First-principles data

SrAg2InGa (space group Imm2), (010)-oriented surface, d_slab = 8.9 Å | PBEsol (remark: doubtful) | density of states within about 0.2 eV of the Fermi level 0.435 states/eV per atom
Sc3Ga, (10-10) film, about 11 Å thick, with Fe for the outermost Sc | HSE12s | work function 3.95 eV
RbGeF2Cl (space group P21/m), neutral Ar_{i}, 40-site supercell, all Δμ = 0 relative to the elemental phases | PBEsol | defect formation energy 0.75 eV
hexagonal HfB2, Cd_{Hf}, sublattice concentration 1/8 | HSE06 | substitution energy 6.17 eV
Nb5WGa2 (space group P-4m2) | r2SCAN | density 9.719 g/cm³ | mean distance to the nearest neighbour 2.600 Å | lattice constant a 5.092 Å | lattice constant c 5.192 Å | mean distance from W to its 14 nearest neighbours 2.960 Å | mean distance from Nb to its 14 nearest neighbours 2.982 Å
Pt3Au2 (space group R-3m), (0001)-oriented surface, d_slab = 11.6 Å | r2SCAN (remark: doubtful: the average over energy may be far from the value at the Fermi level itself, and can even change the other way) | density of states within about 0.2 eV of the Fermi level 0.874 states/eV per atom
SrZnGa2 (space group Cmcm), (010) surface, 10.6 Å film | r²SCAN+D3(BJ) | work function 2.64 eV
Au2Ag (space group I4/mmm), (001) surface, 12.3 Å film | LDA (remark: doubtful: it includes the strain energy of another functional's geometry) | surface energy 1.30 J/m²
ilmenite-type LiNbO3 (space group R-3) | HSE06 | lattice constant a 5.198 Å | lattice constant c 14.29 Å [experiment: a = 5.212, c = 14.356 Å (diffraction)]
YSc2N3 (space group P21/m), (100)-oriented surface, d_slab = 11.3 Å | HSE06 | computed band gap 0.89 eV
CoNiAs (space group P-62m), (10-10)-oriented surface, d_slab = 15.6 Å | HSE06 | computed band gap 0.00 eV
TaSn2 (space group P6422), (0001)-oriented surface, d_slab = 9.8 Å | r²SCAN-L (remark: doubtful: it includes the strain energy of another functional's geometry) | surface energy 1.18 J/m²
MgTe (space group R-3m), Bi_{Te}, sublattice concentration 1/14 | r²SCAN+D4 | net spin moment of the cell 1 μB | largest spin moment on one atom 0.304 μB
YbAu2 (space group I4/mmm) | PBEsol | density of states within about 0.2 eV of the Fermi level 5.060 states/eV per atom | mean Fermi velocity 0.572 10⁵ m/s
PtNi2Si3 (space group R3m) | MS0 | density of states within about 0.2 eV of the Fermi level 0.406 states/eV per atom
Li5AgCu (space group Imm2) | r2SCAN | density of states within about 0.4 eV of the Fermi level 0.339 states/eV per atom
Sn2Se3Te (space group Pm), neutral Te-on-Sn antisite (next to 5 Se and 1 Te), 24-atom cell, from the pure elements | rVV10 (remark: doubtful: it relaxed to a cell whose proportions differ from the given one's by over 8%) | defect formation energy 0.83 eV
NiAl6 (space group R-3) | PBEsol | volume 14.8 Å³ per atom
Ni3P, (001) film, about 10 Å thick, with Cu for the outermost Ni | TM | work function 3.84 eV
K2Ca2PAs (space group P4mm), Ge substituting for As, 1 in 4 | WC | net spin moment of the cell 1 μB | largest spin moment on one atom 0.570 μB
PtPd6Au2 (space group C2/m) | r2SCAN | density of states within about 0.2 eV of the Fermi level 1.446 states/eV per atom
Ni3GeTe2 (space group P63/mmc), 2D sheet, 2 layers thick | r²SCAN+D3(BJ) | cleavage energy 0.58 J/m²
RaPdO2 (space group Cmcm), Se_{O}, sublattice concentration 1/16 | r²SCAN+D3(BJ) (remark: doubtful: it includes the strain energy of another functional's geometry) | substitution energy 1.82 eV
ordered Sn0.125Ge0.75Si0.125 (space group Cm), neutral Va_{Si}, 32-site supercell, all Δμ = 0 relative to the elemental phases | r2SCAN | defect formation energy 1.69 eV